DFT (PBE) gives MoCoNiCu (I-4m2) a lattice constant a of 3.591 Å, a lattice constant c of 7.516 Å, a density of 9.496 g/cm³, a mean distance to the nearest neighbour of 2.539 Å and a shortest distance between two atoms of 2.539 Å.

DFT (PBE) gives Ge-site Ga (Ga_Ge) in Mn3Ge (P6_3/mmc) (site fraction 1/6) a lattice constant a of 5.164 Å, a lattice constant c of 4.174 Å, a mean distance from the doped site to its 12 nearest neighbours of 2.593 Å and a change in volume per atom of 0.192 %.

DFT (r2SCAN) predicts that ordered Ta0.5Nb0.5P (Cm) has a lattice constant a of 11.90 Å, a lattice constant b of 3.331 Å and a lattice constant c of 6.660 Å.

DFT (PBE) predicts that O-site N (N_O) (site 1 of 4) in orthorhombic LaTaO4 (doped with 6.25% nitrogen) has a lattice constant a of 3.989 Å, a lattice constant b of 14.98 Å, a lattice constant c of 5.653 Å, a mean distance from the doped site to its 2 nearest neighbours of 2.037 Å and a change in volume per atom of 0.111 %.

DFT (PBE) predicts that Ge7Sn (P3m1) (under +3% of biaxial strain in the (0001) plane) has a lattice constant a of 4.279 Å and a lattice constant c of 13.47 Å.

DFT (r2SCAN) gives Al-site Hg (Hg_Al) (site 3 of 6) in GaAl6P7 (Cm) (site fraction 1/18) a lattice constant a of 16.94 Å, a lattice constant b of 3.876 Å, a lattice constant c of 9.518 Å, a mean distance from the doped site to its 4 nearest neighbours of 2.521 Å and a change in volume per atom of 0.884 %.

DFT (PBE) predicts that MnCoAl2 (P4/mmm) has a lattice constant a of 4.118 Å, a lattice constant c of 2.866 Å, a density of 5.734 g/cm³, a mean distance to the nearest neighbour of 2.509 Å and a mean distance from Al to its 8 nearest neighbours of 2.509 Å.

DFT (PBE) gives R8 Ge a lattice constant a of 10.01 Å and a lattice constant c of 5.981 Å.

DFT (PBEsol) gives monoclinic WP2 a lattice constant a of 8.461 Å, a lattice constant b of 3.150 Å, a lattice constant c of 7.453 Å, a density of 9.419 g/cm³, a mean distance to the nearest neighbour of 2.379 Å and a β of the conventional cell of 119.2 °. Experimentally, it has a = 8.49, b = 3.162, c = 7.456 Å (alpha, monoclinic OsGe2-type, single crystal, single-crystal X-ray diffraction, on the paper's own axes) and a density of 9.3 g/cm³ (α).

DFT (PBEsol) predicts that Ge-site Sb (Sb_Ge) in CaGeN2 (I-42d) (site fraction 1/8) has a lattice constant a of 5.435 Å, a lattice constant c of 7.303 Å, a mean distance from the doped site to its 4 nearest neighbours of 2.121 Å and a change in volume per atom of 3.639 %.

DFT (PBEsol) predicts that Cu-site Ni (Ni_Cu) in AgCuIn4 (I422) (site fraction 1/4) has a lattice constant a of 6.711 Å, a lattice constant c of 5.407 Å, a mean distance from the doped site to its 10 nearest neighbours of 2.795 Å and a change in volume per atom of -0.827 %.

DFT (LDA) gives B2 CoAl (Pm-3m) a lattice constant a of 2.794 Å, a density of 6.543 g/cm³, a mean distance to the nearest neighbour of 2.419 Å and a shortest distance between two atoms of 2.419 Å. Measurements on it find a = 2.855 Å (CsCl type) and a density of 6.14 g/cm³ (B2, from lattice parameters).

DFT (PBE) predicts that ferroelectric LiNbO3 (R3c) has a lattice constant a of 5.186 Å, a lattice constant c of 14.00 Å, a density of 4.517 g/cm³, a mean distance to the nearest neighbour of 1.924 Å and a shortest distance between two atoms of 1.885 Å. Experimentally, LiNbO3 (R3c) has a = 5.147, c = 13.856 Å (298 K, stoichiometric composition, X-ray diffraction) and a density of 4.64 g/cm³ (trigonal 3m, single crystal).

DFT (PBE) predicts that Mg substituting for Ga (site 2 of 2) in InGa2Al3Sb6 (P3m1) (1 in 6) has a lattice constant a of 4.458 Å, a lattice constant c of 21.83 Å, a mean distance from the doped site to its 4 nearest neighbours of 2.799 Å and a change in volume per atom of 0.341 %.

DFT (PBEsol) predicts that Ru3Co (C2/m) has a lattice constant a of 8.349 Å, a lattice constant b of 5.258 Å, a lattice constant c of 6.160 Å, a density of 11.99 g/cm³, a mean distance to the nearest neighbour of 2.555 Å and a β of the conventional cell of 132.1 °.

DFT (PBE) predicts that In5GaAs6 (Cm) has a lattice constant a of 7.489 Å, a lattice constant b of 12.98 Å, a lattice constant c of 7.491 Å, a density of 5.290 g/cm³, a mean distance to the nearest neighbour of 2.600 Å and a β of the conventional cell of 109.4 °.